Simulation summary

MACE-MPA-0 (machine-learned potential) run on LaAuPdGe2 (I-4m2) (remark: without LO-TO splitting) finished: highest Γ-point phonon frequency = 209 cm-1
GGA-PBEsol run on CdGaSbTe (R3m) (remark: without LO-TO splitting) finished: highest Γ-point phonon frequency = 209 cm-1
MACE-MPA-0 (machine-learned potential) run on ZrCuGe₂ (P4/nmm) (remark: without LO-TO splitting) finished: highest Γ-point phonon frequency = 232 cm-1
GGA-PBEsol run on Nb₂Mo₄IrPt (Pmmm) (remark: without LO-TO splitting) finished: highest Γ-point phonon frequency = 333 cm-1
r2SCAN meta-GGA run on W₂N (P6₃/mmc), biaxially strained by +4.5% in the (101̄0) plane (remark: without LO-TO splitting) finished: highest Γ-point phonon frequency = 489 cm-1
GGA-PBEsol run on CsTaN₂ (I4̄2d) (remark: without LO-TO splitting) finished: highest Γ-point phonon frequency = 1079 cm-1
DFT-LDA run on Al3PAs2 (P3m1) (remark: without LO-TO splitting) finished: highest Γ-point phonon frequency = 453 cm-1
HSE06 hybrid DFT run on wurtzite MgTe, biaxially strained by +1.5% in the (0001) plane (remark: without LO-TO splitting) finished: highest Γ-point phonon frequency = 256 cm-1
CHGNet 0.3.0 (machine-learned potential) run on PtZn₂ (P3̄m1) (remark: without LO-TO splitting) finished: highest Γ-point phonon frequency = 204 cm-1
HSE06 hybrid DFT run on InSn (P4/mmm), -1% uniaxial strain along [100] (remark: doubtful: the k-mesh, or the interpolation on it, may be too coarse; without LO-TO splitting) finished: highest Γ-point phonon frequency = 81 cm-1
HSE06+D3(BJ) run on VNIBr₃ (P1̄) (remark: without LO-TO splitting) finished: highest Γ-point phonon frequency = 1116 cm-1
GGA-PBEsol run on LaInSe₃ (P2₁/m) (remark: without LO-TO splitting) finished: highest Γ-point phonon frequency = 197 cm-1
PET-OMAD-S (machine-learned potential) run on Sr4SnAs (Cmcm) (remark: without LO-TO splitting) finished: highest Γ-point phonon frequency = 159 cm-1
HSE06+D3(BJ) run on Ti₂NbTe₂ (I4/mmm) (remark: without LO-TO splitting) finished: highest Γ-point phonon frequency = 281 cm-1
r2SCAN meta-GGA run on In₂O₃ (Pbcn), +0.75% uniaxial strain parallel to [010] (remark: without LO-TO splitting) finished: highest Γ-point phonon frequency = 617 cm-1; vs observed: unstrained In2O3 (cubic bixbyite, Ia-3): highest zone-centre phonon 636.2 cm⁻¹ (single crystal, 10 K, Raman spectroscopy)
HSE06 hybrid DFT run on LaAgN (P4/nmm) (remark: without LO-TO splitting) finished: highest Γ-point phonon frequency = 428 cm-1